| compound | symmetry | system | functional | remark | result | measured |
|---|---|---|---|---|---|---|
| Cu5SnSb (copper tin antimonide) | P4/mmm | - | PBEsol | - | electronic DOS in a window of about ±0.2 eV centered on the Fermi energy 0.284 states/eV per atom | - |
| Zn4Hg2S3Se3 | P3m1 | - | r2SCAN+D4 | - | calculated bandgap 0.90 eV | - |
| NbVRu intermetallic | I4mm | - | LDA | - | calculated bandgap 0.00 eV | - |
| ordered Sn0.5Ge0.5Se2 | C2 | -3% uniaxial strain along [100] | r2SCAN | - | cell volume per atom 29.9 Å^3/atom | - |
| ordered Hf0.5Ti1.5CN | I4/mmm | - | r2SCAN+D3(BJ) | - | cell volume per atom 10.3 Å^3/atom | - |
| GaS (gallium sulfide) | Pnnm | - | PBEsol | - | mass density 4.221 g/cm^3; unit-cell edge length c 3.638 Å | GaS (P63/mmc): density 3.86 g/cm³ (298 K) |
| Ti3C (titanium carbide) | R-3c | - | r2SCAN | without LO-TO splitting | ω_max(Γ) 614 1/cm | - |
| Cu2InGaTe4 | I-4 | - | TASK | - | calculated E_g^dir 0.954 eV | Cu2InGaTe4 (alloy, I-42d): band gap 1.27 eV (film, optical absorption) |
| ordered In0.25Al0.75P0.75Sb0.25 | Amm2 | - | SOGGA | without LO-TO splitting | ω_max(Γ) 401 1/cm | - |
| SrScCuTe3 (strontium scandium copper telluride) | P2_1/m | - | HSE06 | - | calculated bandgap 0.90 eV | - |
| Ti3In intermetallic | I4/mmm | -1% uniaxial strain along [001] | r2SCAN | - | mean strain normal to the load axis 0.312 % | - |
| ScSbMn2O6 | R3 | - | r2SCAN | not the ground state; without LO-TO splitting | ω_max(Γ) 712 1/cm | - |
| Cs2K2BeAs2 (cesium potassium beryllium arsenide) | R-3m | - | r2SCAN | - | ΔE_f -0.55 eV atom⁻¹ | - |
| In4As2NP | Cm | - | HSE06 | - | cell volume per atom 24.1 Å^3/atom | - |
| GaZn2Ge (gallium zinc germanide) | R3m | - | PET-OMat-S (machine-learned potential) | without LO-TO splitting | ω_max(Γ) 165 1/cm | - |
| La2SeF2Cl2 | R-3m | -1.2% uniaxial strain along [1-100] | HSE06+D3(BJ) | - | cell volume per atom 21.7 Å^3/atom | - |